With rVV10, we obtain for SnCdTe2 [P3m1] (+3% biaxial strain in the (0001) plane) (remark: without LO-TO splitting) a highest zone-center phonon of 156 cm-1.

With DFT (r2SCAN), we obtain for tetragonal TiNb$_{5}$Fe$_{4}$Pd$_{2}$ [I4/mmm] (remark: doubtful: the cells may be in different spin or electronic states, so their differences needn't come from the stated change) an energy of mixing from Ti3Fe2Pd and Nb3Fe2Pd in the P4/mmm structure of 27.32 meV/atom.

Measurements on BeSiN2 (Pna21) at ambient pressure find a volume of 8.36 Å³/atom (diffraction). Calculations on chalcopyrite BeSiN2 [I-42d] (at 10 GPa) with DFT (PBEsol) yield a volume of 8 Å³/atom.

With DFT (PBEsol), we obtain for tetragonal RhAg$_{2}$Ga [P4/mmm] an elastic constant C13 of 114.5 GPa, an elastic constant C33 of 214.5 GPa, an elastic constant C44 of 70.93 GPa, a Drude plasma energy (mean over directions) of 4.639 eV, a Drude plasma energy (in the basal plane) of 5.283 eV and a Drude plasma energy (along c) of 2.958 eV.